Simulation summary

With RPBE, we obtain for the (100) face of MgGa2SnAs4 (I-4) an Ead of H using RPBE of 0.36 eV.
With PBEsol, we obtain for CdTi6N4 (Cmcm) a calculated density of 5.97 g/cm^3, an energy relative to the most stable decomposition products of 105 meV per atom and a density of states at the Fermi energy of 0.42 per eV per atom.
With HSE06, we obtain for LiCrSi2O6 (C2/c) a mean atomic volume of 10.2 Å3/atom. In experiments on it, the volume is 10.15 Å³/atom (335 K, diffraction).
Calculations on CeMnSn (C2/m) with r²SCAN yield an elastic shear modulus of 46 GPa and a Young's modulus of 113 GPa.
With RPA, on RPBE's structures, we obtain for the (001) face of Zr3CuGa3 (Cmcm) (sites: 2) a RPA adsorption energy of CO of -1.92 eV.
Calculations on a dilute Ca solute in Fe3Ir4 (I4/mmm) with r²SCAN yield an E_sol(Ca) of 0.44 eV, an E_sol(Ca) at the solubility limit of 2.02 eV and a relaxation volume of the Ca solute of 8.7 Å^3.
With r²SCAN, we obtain for Sc3MgAg4 (R-3m) a B0 of 84 GPa.
Calculations on a N interstitial in Ti6Ni7Ga16 (Fm-3m) with r²SCAN yield a N binding energy (one added atom) of 3.00 eV, a V(host + one N atom) − V(host) of -6.1 Å^3 and a N-induced change in net cell magnetic moment (one atom added) of 0.00 μ_B.